Crystal; Space group; System; Functional; Remark; Result; observed
C₁₀H₄F₃NO₂S; No. 14; P = 6 GPa; LAK; doubtful; hole mass (harmonic mean over directions) 4.049 m_e; -
Co3Zn2Al; I4/mmm; -; PBEsol; -; volume 11.3 Å³/atom; -
Al₆Ga₂Rh; No. 189; -; MACE-MPA-0 (machine-learned potential); -; "elastic constant C44 26.54 GPa; Poisson's ratio (Hill average) 0.392; longitudinal speed of sound in a polycrystal 4.869 km/s; transverse speed of sound in a polycrystal 2.055 km/s; elastic Debye temperature 272.8 K"; -
FeCo7; P4/mmm; -; MEAM (force field); -; energy relative to the Fm-3m structure 1.59 meV/atom; -
Ti6CoS2; P-62m; -; SevenNet-l3i5 (machine-learned potential); -; volume 14.3 Å³/atom; -
Ga₄Cu₂S₆IBr; No. 1; P = 1.5 GPa; r2SCAN; -; calculated band gap 1.33 eV; -
rocksalt BaS; -; (111) in-plane biaxial strain of +2.4%; PBEsol; without LO-TO splitting; highest zone-center phonon frequency 139 cm-1; unstrained BaS (Fm-3m): highest zone-centre phonon 150 cm⁻¹ (infrared reflection TO mode)
CaCu5-type Ni₅La; -; shear strain of +1.12% between the [0001] and [112̄0] directions; PBEsol; -; "mean distance to the nearest neighbour 2.481 Å; shortest distance from Ni to its first shell of neighbours 2.408 Å; longest distance from Ni to its first shell of neighbours 2.457 Å"; -
ScInO₃; No. 160; -; PBEsol; -; "hole mass (harmonic mean over directions) 0.692 m_e; shear modulus (Hill average) 57.87 GPa; Young's modulus (Hill average) 155.4 GPa; elastic constant C11 266.1 GPa; elastic constant C12 177.6 GPa"; -
AgCr₆Se₈; No. 148; -; LDA; -; density of states within about 0.4 eV of the Fermi level 0.668 states/eV per atom; -
Pb₂Cd₂SeTe₃; No. 42; lattice parameters set to Cd₂Hg₂SeTe₃ values; PBEsol; -; calculated band gap 0.00 eV; -
GaLuCl₆; No. 5; -; rev-vdW-DF2; -; "lowest optical phonon at the zone centre (negative if imaginary) 49.78 cm⁻¹; onset of strong absorption (10 per μm) 3.712 eV; reflectance at 589 nm 11.75 %; refractive index at 589 nm 2.043; extinction coefficient at 589 nm 0.000; refractive index at 193 nm 2.368"; -
Zr2PdNiCu2In2; P-4m2; -; PET-OMat-S (machine-learned potential); -; "shear modulus (Hill average) 43.57 GPa; Young's modulus (Hill average) 117.2 GPa; elastic constant C11 198.8 GPa; elastic constant C12 66.42 GPa; elastic constant C13 111.9 GPa; elastic constant C33 156.5 GPa"; -
MoPF₆; No. 148; -; MACE-MPA-0 (machine-learned potential); "doubtful: it relaxed to a cell whose proportions differ from the given one's by over 8%; without LO-TO splitting"; highest zone-center phonon frequency 514 cm-1; -
C20H8N2S4; P21; at 1.5 GPa; r2SCAN+D3(BJ); without LO-TO splitting; highest zone-center phonon frequency 3268 cm-1; -
PtFe₂; No. 164; P = 10 GPa; MEAM (force field); -; volume 12.2 Å³/atom; -
BiInAg₂I₆; No. 146; -; PBEsol; -; elastic Debye temperature 88.42 K; -
scrutinyite (PbO₂); -; uniaxial strain ∥ [001]: +0.8%; PBEsol; -; "energy relative to the unstrained cell 0.252 meV/atom; uniaxial stress, positive in tension 0.940 GPa"; -
TiVO4; I41md; -1% uniaxial strain along [100]; PBEsol; -; "density of states within about 0.4 eV of the Fermi level 0.331 states/eV per atom; spin polarisation near the Fermi level 80.33 %; largest spin moment on one atom 0.979 μB; energy relative to the unstrained cell 1.292 meV/atom; uniaxial stress, positive in tension -3.874 GPa"; -
ScSbLa2O6; R3; -; revTPSS; -; calculated smallest direct gap 2.543 eV; -
Bi₂PtNiO₈; No. 10; -; r2SCAN; doubtful: it includes the strain energy of another functional's geometry; formation energy -0.88 eV/atom; -
Pb₇STe₆; No. 12; +1% equibiaxial strain in (001), other strain components zero; PBEsol; doubtful; mean electron effective mass 0.17 m_e; -
Ta2CrPd9; P4/mmm; -; r2SCAN; -; volume 15.2 Å³/atom; -
TiZnF₆; No. 225; P = 4 GPa; r2SCAN; -; calculated band gap 4.58 eV; -